Computed values

* wurtzite ZnSe (P6_3mc, hexagonal), +2.4% biaxial strain in the (10-10) plane: PBEsol+D3 lowest zone-center optical phonon frequency (negative if imaginary) 44.00 cm-1
* Mg4Zn3O7 (C2/m), C2/m order with 43% unlike pairs: MACE-MPA-0 (machine-learned potential) relative energy E_rel (reference: Cm ordering) 1.822 meV atom⁻¹
* Sn2CO6 (C222, orthorhombic), at 3 GPa: DFT (PBE) cell parameter a 5.114 Å, lattice constant b 9.056 Å, c-axis length 6.215 Å, ρ_calc 3.986 g cm⁻³, mean distance to the closest neighbouring atom 1.635 Å, smallest first-neighbour distance of carbon 1.389 Å
* hexagonal close-packed Ni, -2.4% biaxial strain in the (11-20) plane: CHGNet 0.3.0 (machine-learned potential) (remark: without LO-TO splitting) maximum zone-center phonon frequency (no LO-TO splitting) 323 cm-1
* InAlSe3 (P6_3/mmc, hexagonal), on the lattice of InAlS3: HSE06+D3(BJ) computed Eg^dir 1.680 eV
* HfMnSi (Pnma, orthorhombic): DFT (PBE) maximum local spin moment 1.670 Bohr magnetons
* RuCo3Si8 (C2/m, monoclinic), at 4.5 GPa: DFT (PBE) atomic volume 13.1 Å3/atom
* Pt2PdNiSi4 (Pm): DFT (PBE) cell parameter a 5.491 Å, lattice constant b 3.543 Å, c-axis length 5.972 Å, ρ_calc 9.540 g cm⁻³, mean distance to the closest neighbouring atom 2.394 Å, β (conventional cell) 90.11 deg
* W3Nb2 (I4/mmm, tetragonal): PET-OMAD-S (machine-learned potential) (remark: without LO-TO splitting) maximum zone-center phonon frequency (no LO-TO splitting) 235 cm-1
* half-Heusler TiCoSb, +2.4% uniaxial strain along [110]: DFT (r2SCAN) (remark: without LO-TO splitting) maximum zone-center phonon frequency (no LO-TO splitting) 260 cm-1; vs experimental value: unstrained TiCoSb (half-Heusler, F-43m): highest zone-centre phonon 264 cm⁻¹ (300 K, Raman spectroscopy)
* CaMg2Sb2 (P-3m1, trigonal), +2.4% uniaxial strain along [1-100]: MACE-MPA-0+D3(BJ) (machine-learned potential) E(ε) − E(0) 3.074 meV atom⁻¹, tension-positive uniaxial stress 1.484 GPa
* Sb2S3, atomically thin sheet, -2% biaxial strain in its plane: PET-OMAD-S+D3(BJ) (machine-learned potential) E(ε) − E(0) 5.021 meV atom⁻¹, avg. in-plane σ2D (tension > 0) -1.666 N/m
* Zn3SiSe (P3m1, trigonal): DFT-LDA atomic volume 18.6 Å3/atom
* LiO8 (C2/m, monoclinic), +2% biaxial strain in the (001) plane: PBE+D3(BJ) cell parameter a 8.150 Å, lattice constant b 6.101 Å, c-axis length 4.203 Å, ρ_calc 2.319 g cm⁻³, mean distance to the closest neighbouring atom 1.348 Å, longest O bond length in the first coordination shell 1.260 Å
* HfRuCoNi (F-43m, cubic): PBE+rVV10L computed electronic band gap 0.00 eV
* PbCdF4 (P4/mmm, tetragonal): GLLB-SC (remark: doubtful) hole eff. mass (directional harmonic avg.) 2.531 m_e